First-principles data

compound & space group & method & formation enthalpy [eV atom⁻¹] & observed \\
\hline
ThTl2Po3 & C2/m & r²SCAN+rVV10 & -0.7 & - \\
LaCoO3 & P-1 & r2SCAN & -2.6 & LaCoO3 (R-3c): formation enthalpy = -1232 kJ/mol (powder, 298.15 K, acid solution calorimetry) \\
Hg3SnSe2F6 & P-3m1 & r²SCAN+rVV10 & -1.7 & - \\
K5Ag3F12 & P-1 & r2SCAN & -2.2 & - \\
WReP & F-43m & rev-vdW-DF2 & 0.2 & - \\
ErRhSn & P-62m & PBE & -0.9 & - \\
Na3ScO2(N3)2 & C2/m & r2SCAN & -1.1 & - \\
SrGa2Te4 & Cccm & r2SCAN & -0.9 & - \\
LiLuGa4 & P-6m2 & r2SCAN & -0.5 & - \\
CsAu3S2 & P-3m1 & HSEsol & -0.5 & - \\
plutonium hexaboride & Pm-3m & r2SCAN & -0.5 & - \\
CuMnSbO6 & C2/m & r2SCAN & -1.4 & - \\
Li3CrO4Cl & P4/nmm & r2SCAN & -2.1 & - \\
BiGaO3 & R3c & HSE06+D3 & -1.6 & - \\
Na4MgCo2O7 & C2 & r²SCAN+U & -1.6 & - \\
Tl2AgAsSe4 & I-42m & r²SCAN+rVV10 & -0.2 & - \\
VWC2 & P63/mmc & r2SCAN & -0.3 & - \\
Sr2ScO3Cl & P4/nmm & r²SCAN+rVV10 & -3.4 & - \\
RbNaCu6S4 & P-3m1 & r2SCAN & -0.5 & - \\
La4Co3O10 & Fmm2 & r²SCAN+U & -2.7 & - \\
HoAu2 & I4/mmm & r2SCAN & -1.0 & - \\
Ba2BiTaO6 & R-3 & r2SCAN & -2.8 & - \\
LaNb2O6 & Cmmm & r2SCAN & -3.2 & - \\
RbLuInF7 & Cc & r2SCAN & -3.5 & - \\